Simulation summary

According to LAK, ordered Sr1.5Ca1.5P2 (P3m1, #156) has a V/N of 29.9 Å³/atom.
According to r2SCAN+U, Sr2AlUO6 (Fm-3m, #225) has a V/N of 13.2 Å³/atom.
According to r2SCAN+rVV10, TlBiPo2 (P6_3/mmc, #194) has a V/N of 36.9 Å³/atom.
At the r2SCAN+D4 level, beta-GaS (P6_3/mmc, #194) shows a V/N of 21.6 Å³/atom. Measurements on it find a volume of 21.57 Å³/atom (diffraction).
At the HSE06 hybrid DFT level, tetragonal TlInTe2 (I4/mcm) shows a V/N of 34.0 Å³/atom. In experiments on it, the volume is 32.28 Å³/atom (diffraction).
According to r2SCAN meta-GGA, Cs2MnF6 (Fm-3m, #225) has a V/N of 19.9 Å³/atom.
According to r2SCAN meta-GGA, LaThAl2 (Amm2, #38) (no spin) has a V/N of 28.2 Å³/atom.
According to DFT (PBE), CsCl-type LaTl has a V/N of 31.9 Å³/atom. Experimentally, it has a volume of 30.49 Å³/atom (diffraction).